Calculated properties

Q: What does HSE06@PBE give for WMoSe3Te in P3m1 (-1.5% uniaxial strain along [1-100])?
A: The theoretical E_g is 1.09 eV.

Q: What does DFT (LDA) give for TiMoN2 in P-3m1 (+0.5% biaxial strain in the (0001) plane)?
A: The mean Fermi velocity ⟨v_F⟩ is 3.482 10⁵ m/s, the strain energy per atom is 1.034 meV/atom and the avg. in-plane stress (+ = tension) is 3.442 GPa.

In the lab, Sb2Se3 (Pnma) shows a bulk modulus of 30 GPa (powder, pressure-volume equation of state).
Task: estimate the PET-OMat-S+D3(BJ) (machine-learned potential) result for rhombohedral antimony(III) selenide in R-3m.
Answer: incompressibility 40 GPa

Task: estimate the HSE06@PBE result for ZrSi3O8 in Fmm2.
Answer: theoretical direct band gap 6.553 eV

Task: estimate the PBE+D3(BJ) result for PbCO4 in I41md.
Answer: volume 16.0 Å³/atom

Task: estimate the DFT (LDA) result for Ca4AsBiO in I4mm.
Answer: wavenumber of the lowest-lying optical phonon at the Brillouin zone centre (negative if imaginary) 76.14 cm-1

Task: estimate the CHGNet 0.3.0+D3(BJ) (machine-learned potential) result for Pb2TiSnO6 in P4/mmm.
Answer: volume 13.1 Å³/atom

Q: What does rigid-ion Morse (force field) give for Mg3ZnO4 in P4/mmm (at 2.5 GPa)?
A: The volume is 9.3 Å³/atom.